- InB$_3$N$_4$ [Cm, No. 8]: HSE calculated electronic band gap 1.88 eV
- AgAlTe2 [R-3m]: HISS calculated electronic band gap 1.09 eV; vs experiment: AgAlTe2 (chalcopyrite, I-42d): band gap 2.2 eV
- VGeP [I4mm]: HSEsol calculated electronic band gap 0.00 eV
- Rh$_{10}$SnPb [C2/m, No. 12], +2% strain applied along the [100] axis: OFR2 calculated electronic band gap 0.00 eV
- CsNaNb2O6 [Pm]: TPSSh calculated electronic band gap 2.66 eV
- AlSiP [P3m1], -4.5% uniaxial strain along [0001]: evGW0@PBEsol calculated electronic band gap 1.23 eV
- half-Heusler TiPtGe [F$\bar{4}$3m, No. 216], P = 6 GPa: GGA-PBEsol calculated electronic band gap 0.91 eV
- BiSbAs$_2$ [R3m, No. 160]: r²SCAN+rVV10 calculated electronic band gap 0.00 eV
- AgBS2 [I-42d]: r²SCANh calculated electronic band gap 2.96 eV
- Cd$_2$Si$_2$P$_3$Sb [C2, No. 5]: AM05 calculated electronic band gap 0.79 eV
- Ag2HgZrSTe3 [Cm]: r²SCAN+rVV10 calculated electronic band gap 0.33 eV
- MgFeNi2C [P4/mmm]: MVS calculated electronic band gap 0.00 eV
- Pt$_2$Ni$_2$CuRu$_3$ [Fmmm, No. 69], biaxially strained by +2% in the (001) plane: LDA calculated electronic band gap 0.00 eV
- SrZn$_2$SnGe [I4mm, No. 107], in the unit cell of SrZn$_2$GaGe: HSE calculated electronic band gap 0.00 eV
- Cd$_4$SeTe$_3$ [I$\bar{4}$2m, No. 121]: HSE calculated electronic band gap 1.44 eV
- trimanganese silicide [Pm$\bar{3}$m, No. 221], in the unit cell of Mn$_3$Ge: MS-PBEl calculated electronic band gap 0.00 eV; vs experiment: unstrained Mn3Si (Fm-3m): band gap 0 eV (a metal, no gap)
- Cu$_2$MgGeSSe$_3$ [Cm, No. 8], P = 2 GPa: HSE calculated electronic band gap 1.55 eV
- CdZn$_5$S$_4$Te$_2$ [P3m1, No. 156], in the unit cell of MgZn$_5$S$_4$Te$_2$: HSE calculated electronic band gap 0.49 eV
- LaZrNbO$_6$ [P312, No. 149]: HLE17 calculated electronic band gap 2.88 eV
- Ba$_2$Sb$_2$O$_2$Te$_3$ [C2/m, No. 12]: HSE calculated electronic band gap 1.16 eV
- MgHg$_3$S$_2$Se$_2$ [R3m, No. 160]: WC calculated electronic band gap 0.00 eV
- Ta$_5$W [P$\bar{3}$m1, No. 164], P = 4 GPa: GGA-PBEsol calculated electronic band gap 0.00 eV
- ZnInGaSe$_3$Te [P1, No. 1]: WC calculated electronic band gap 0.98 eV
- Ga$_2$PN [P$\bar{4}$m2, No. 115]: LC-ωPBE calculated electronic band gap 5.06 eV
- yttrium platinum antimonide [F$\bar{4}$3m, No. 216], -1.5% strain applied along the [111] axis: r²SCAN0 calculated electronic band gap 1.50 eV; vs experiment: unstrained YPtSb (F-43m): band gap 0.16 eV (high-temperature resistivity)
- MgHgIn2F10 [P-1]: HSE calculated electronic band gap 4.49 eV
- ZnVN$_2$ [R$\bar{3}$m, No. 166]: HSE calculated electronic band gap 0.00 eV
- Mg$_2$ZnN$_2$ [I4/mmm, No. 139], P = 16 GPa: r²SCAN calculated electronic band gap 0.38 eV
- infinite-layer SrCuO$_2$ [P4/mmm, No. 123], biaxially strained by -1.6% in the (001) plane: HSE calculated electronic band gap 0.00 eV; vs experiment: unstrained SrCuO2 (phase not stated): optical gap 1.8 eV
- chalcopyrite silver aluminum selenide [I$\bar{4}$2d, No. 122], P = 2 GPa: HISS+SOC calculated electronic band gap 2.84 eV; vs experiment: AgAlSe2 (chalcopyrite, I-42d) at ambient pressure: band gap 2.55 eV
- TiPtSSe$_3$ [P3m1, No. 156], in the unit cell of ZrPtSSe$_3$: optB88-vdW calculated electronic band gap 0.00 eV
- 3R-molybdenum diselenide [R3m, No. 160], under uniaxial strain of -2.4% in the [0001] direction, other dimensions fixed: AK13 calculated electronic band gap 1.01 eV; vs experiment: MoSe2 (3-layer polytype, R3m): optical gap 1.51 eV (nanostructure, 2 layers, photoluminescence)